{"compound": "C30H36Br2N2O4", "space_group": "P-1", "system": "at 1.5 GPa", "lab value": "C30H36Br2N2O4 (P-1) at ambient pressure: volume = 9.52 Å³/atom (153 K, diffraction)", "method": "PET-OMAD-S+D3(BJ) (machine-learned potential)", "volume [Å³ per atom]": 7.9}
{"compound": "cobalt monosilicide", "space_group": "No. 12", "method": "N12", "volume [Å³ per atom]": 11.5}
{"compound": "zirconium nitride Zr4N3", "space_group": "No. 160", "method": "r2SCAN", "volume [Å³ per atom]": 13.9}
{"compound": "MgZnSe2", "space_group": "Pmc21", "method": "HSE06", "volume [Å³ per atom]": 24.7}